Calculated properties

| Compound | Space group | System | Functional | Result | lab value |
|---|---|---|---|---|---|
| Mg2Pb | Fm-3m | at 3 GPa | r²SCAN | lattice parameter a 6.682 Å; ρ 5.695 g/cc; ⟨dNN⟩ 2.893 Å; shortest Pb nearest-neighbour distance 2.893 Å; d_max from Pb to its first coordination shell 2.893 Å; volume strain εV -5.975 % | Mg2Pb (antifluorite, Fm-3m) at ambient pressure: density 5.1 g/cm³; Mg2Pb (fluorite type, Fm-3m) at ambient pressure: a = 6.84 Å |
| 15R-ZnS | - | pressurized to 9 GPa | GGA-PBEsol | lattice parameter a 3.668 Å; lattice constant c 45.09 Å; ρ 4.620 g/cc; ⟨dNN⟩ 2.248 Å; shortest S nearest-neighbour distance 2.246 Å; d_max from S to its first coordination shell 2.252 Å | ZnS (15R, R3m) at ambient pressure: a = 3.82, c = 46.8 Å (hexagonal axes); ZnS (hexagonal, P63mc) at ambient pressure: density 3980 kg/m³ (298 K) |
| HgAlO2 | R-3m | at 8 GPa | GGA-PBEsol | lattice parameter a 2.841 Å; lattice constant c 18.84 Å; ρ 9.819 g/cc; ⟨dNN⟩ 2.108 Å; shortest Al nearest-neighbour distance 1.903 Å; d_max from Al to its first coordination shell 1.903 Å | - |
| MoTi₃CN₃ | No. 38 | (001) in-plane biaxial strain of -1% | GGA-PBEsol | lattice parameter a 2.965 Å; lattice constant b 5.938 Å; lattice constant c 8.561 Å; ρ 6.470 g/cc; ⟨dNN⟩ 2.066 Å; shortest Mo nearest-neighbour distance 2.070 Å | - |
| MgSbSe₃ | No. 148 | - | PBE+D3(BJ) | lattice parameter a 6.645 Å; lattice constant c 20.21 Å; ρ 4.937 g/cc; ⟨dNN⟩ 2.563 Å | - |
| Al₁₂CuIr₃ | No. 25 | pressurized to 2.5 GPa | r²SCAN | lattice parameter a 4.360 Å; lattice constant b 7.656 Å; lattice constant c 7.171 Å; ρ 6.687 g/cc; ⟨dNN⟩ 2.472 Å; shortest Cu nearest-neighbour distance 2.389 Å | - |
| γ-Zn₈Ag₅ | - | ε_[111] = -1.5%, uniaxial | GGA-PBEsol | lattice parameter a 9.217 Å; ρ 9.014 g/cc; ⟨dNN⟩ 2.620 Å; shortest Zn nearest-neighbour distance 2.579 Å; d_max from Zn to its first coordination shell 2.941 Å; average strain perpendicular to the loading direction 0.585 % | unstrained Zn8Ag5 (D8_2, I-43m): a = 9.351 Å |
| Al₃Zr₂C₄ | No. 194 | (112̄0) in-plane biaxial strain of -2% | GGA-PBE | lattice parameter a 3.317 Å; lattice constant c 21.84 Å; ρ 4.894 g/cc; ⟨dNN⟩ 2.086 Å; shortest Zr nearest-neighbour distance 2.303 Å; d_max from Zr to its first coordination shell 2.480 Å | Al3Zr2C4 (P63/mmc): a = 3.34 Å (film, in-plane X-ray diffraction); unstrained Al3Zr2C4 (P63mc): density 4.73 g/cm³ (ceramic) |